Simulation summary

When rhombohedral Be2 S1 Se4 Zn3 (space group #160) is calculated with M06-SX, the theoretical minimum direct band gap is 3.264 eV.

When tetragonal Ba6 Ga1 In1 O10 (space group #121) is calculated with OFR2, the theoretical energy band gap is 0.00 eV.

We ran HISS on tetragonal Hf2 Mo1 Ru1 (space group #123) and found that its electronic DOS in a window of about ±0.2 eV centered on the Fermi energy is 0.689 states/eV per atom and its mean Fermi speed is 5.762 10⁵ m/s.

We ran MACE-MPA-0 (machine-learned potential) on NaBaSF (space group P4/nmm) (+1.2% uniaxial strain along [001]) and found that its strain energy E_s is 0.497 meV/atom and its σ (uniaxial, tension positive) is 0.580 GPa.

We ran B3PW91 on rhombohedral Br5 Cu1 Li4 (space group #160) and found that its theoretical minimum direct band gap is 3.635 eV.

When monoclinic Cu1 N1 Sr6 (space group #12) (constrained to the Sr6AuN lattice) is calculated with r2SCAN, the theoretical energy band gap is 0.00 eV.

We ran r2SCAN on orthorhombic B1 Ga2 N2 P1 (space group #44) (remark: without LO-TO splitting) and found that its top zone-centre optical mode is 812 1/cm.

We ran LDA on cubic Al1 Nb1 O6 Sr2 (space group #225) (+0.5% equibiaxial strain in (110)) and found that its strain energy E_s is 0.594 meV/atom and its average in-plane stress (σ_xx + σ_yy)/2 (tensile > 0) is 1.946 GPa.

We ran PBEsol on Cd4ZnSe2Te3 (space group Imm2) and found that its lowest zone-center optical phonon frequency (negative if imaginary) is 29.55 1/cm.

We ran r2SCAN on cubic Mg1 S4 Zn3 (space group #215) (-1.5% equibiaxial strain in (001)) and found that its average volume per atom is 20.0 Å3/atom.

We ran B3LYP on γ-InSe (space group R3m) (+1.5% uniaxial strain along [1-100]) and found that its theoretical energy band gap is 1.22 eV. Experiment gives unstrained InSe (layered bulk crystal, polytype not specified, R3m) a band gap of 1.35 eV (optical transmission).

When monoclinic Ag2 O6 P1 V1 (space group #12) (under 6 GPa pressure) is calculated with DD-RSH-CAM+SOC, the theoretical minimum direct band gap is 4.509 eV.

When PdO2 (space group P-3m1) is calculated with LDA+U (remark: doubtful: it relaxed to a cell whose proportions differ from the given one's by over 8%; without LO-TO splitting), the top zone-centre optical mode is 589 1/cm.

We ran r2SCAN on cubic Au1 Cu1 Mg2 (space group #225) and found that its mass density is 7.861 g/cm^3, its mean distance to the closest neighbouring atom is 2.768 angstrom, its cell length a is 6.392 angstrom and its Cu-site bond length averaged over the 8 nearest neighbours is 2.768 angstrom.

When monoclinic Br1 H4 I1 K6 (space group #12) is calculated with optB88-vdW (remark: doubtful), the orientationally averaged effective hole mass (harmonic average) is 1.512 mₑ.

We ran r2SCAN on stannite Cu2MnSnSe4 (space group #121) (+2% (001) biaxial strain, out-of-plane dimension fixed) and found that its electronic DOS in a window of about ±0.2 eV centered on the Fermi energy is 0.047 states/eV per atom, its spin polarization near the Fermi level is 65.36 %, its largest atomic spin magnetic moment is 4.453 μ_B, its strain energy E_s is 7.453 meV/atom and its average in-plane stress (σ_xx + σ_yy)/2 (tensile > 0) is 2.414 GPa.

We ran PBEsol on Hf2CrMn3 (space group R-3m) (+0.75% uniaxial strain along [1-100]) (remark: without LO-TO splitting) and found that its top zone-centre optical mode is 350 1/cm.

We ran r2SCAN on Cu3TaSSe3 (space group R3m) and found that its mass density is 5.984 g/cm^3, its mean distance to the closest neighbouring atom is 2.364 angstrom, its cell length a is 7.889 angstrom, its cell length c is 9.893 angstrom and its Cu-site bond length averaged over the 4 nearest neighbours is 2.427 angstrom.

When Be4IrAl (space group F-43m) is calculated with LDA (VWN), the theoretical energy band gap is 0.77 eV.

We ran PET-MAD-S 1.6 (machine-learned potential) on monoclinic As1 Pb1 Sb1 Zn1 (space group #9) and found that its lowest zone-center optical phonon frequency (negative if imaginary) is 46.85 1/cm.

When tetragonal Fe4 Pt5 (space group #139) is calculated with WC, the magnetization M is 1.41 μ_B/atom.

We ran rev-vdW-DF2 on MoWTi2Si2Ge6 (space group C2) and found that its average volume per atom is 15.3 Å3/atom.

When orthorhombic Ca2 Co1 N2 Ni1 (space group #47) is calculated with r2SCAN, the average volume per atom is 14.5 Å3/atom.

We ran HSE06 on cubic N1 Pd1 V3 (space group #221) and found that its lowest zone-center optical phonon frequency (negative if imaginary) is 159.9 1/cm.

We ran HSE06 on monoclinic Ge3 S2 Se2 Sn3 Te2 (space group #8) (remark: doubtful: it relaxed to a cell whose proportions differ from the given one's by over 8%) and found that its theoretical energy band gap is 0.81 eV.

When trigonal Al3 As1 In1 Sb3 (space group #156) (constrained to the InGa3AsSb3 lattice) is calculated with HSE06, the lowest zone-center optical phonon frequency (negative if imaginary) is 35.16 1/cm.

We ran r2SCAN on Ag3CuAl2 (space group P3m1) (remark: doubtful) and found that its c-axis ρ_e-ph at 300 K is 10.00 μΩ cm.

When tetragonal Al2 B3 N5 (space group #119) (under 2 GPa pressure) is calculated with r2SCAN+D3(BJ), the theoretical energy band gap is 3.08 eV.

When CdZn3Se4 (space group P-4m2) is calculated with PBEsol, the ΔH_f is -0.63 eV per atom.

When trigonal As6 Ga5 In1 (space group #157) (uniaxial strain ∥ [11-20]: -3%) is calculated with PBEsol, the strain energy E_s is 7.028 meV/atom and the σ (uniaxial, tension positive) is -3.171 GPa.

When PbV2O6 (space group C222) is calculated with PBEsol, the ΔH_f is -2.15 eV per atom. In the lab, PbV2O6 (Pnma) shows a formation enthalpy of -1842 kJ/mol (room-temperature solution calorimetry).

When cubic Al2 Ni1 Pt1 (space group #225) is calculated with mBEEF, the average volume per atom is 12.9 Å3/atom.